Q: What does DFT (r2SCAN) give for tetragonal HfVSn (P4/nmm)?
A: The field gradient Vzz (Hf) is -6.32 ×10²¹ V/m², the field gradient's asymmetry (Hf) is 0.00, the quadrupole coupling size (Hf) is 515 MHz, the highest NQR line (Hf) is 110 MHz, the field gradient Vzz (V) is -0.50 ×10²¹ V/m² and the field gradient's asymmetry (V) is 0.00.

Q: What does DFT (r2SCAN) give for hexagonal ScPt2In (P63/mmc)?
A: The states at Fermi level with spin-orbit coupling is 0.49 per eV per atom.

Task: estimate the r²SCAN+rVV10 result for orthorhombic InTa4Te6Se2 (Imm2).
Answer: nearest neighbours (Ta–Se) 2.51 Å, nearest neighbours (In–Te) 2.71 Å and nearest neighbours (Ta–Te) 2.73 Å

Task: estimate the DFT (r2SCAN) result for tetragonal BiScNbO6 (P42nm).
Answer: density 6.33 g/cm³

Task: estimate the r²SCAN+rVV10 result for hexagonal Ba6PtSb2 (P-62m).
Answer: net spin moment (with spin-orbit coupling) 0.88 μB per formula unit

Task: estimate the GW (G0W0 from r²SCAN) result for triclinic CsSb2S4 (P-1).
Answer: computed band gap 2.13 eV
Measurements on it find an optical gap of 2.05 eV (at an unstated temperature).

Task: estimate the r²SCAN+rVV10 result for orthorhombic SbAsS3 (Pnma).
Answer: energy above hull 36 meV/atom, cohesive energy 3.23 eV/atom, density 4.11 g/cm³ and formation energy with spin-orbit coupling -0.204 eV/atom
In the lab, SbAsS3 (getchellite, P21/c) shows a density of 3.98 g/cm³ (synthetic, X-ray density).

Q: What does r²SCAN+rVV10 give for monoclinic La6CuTe5 (C2/m)?
A: The mean Bader basin volume (La) is 25.0 Å³, the mean Bader basin volume (Cu) is 34.4 Å³ and the mean Bader basin volume (Te) is 42.1 Å³.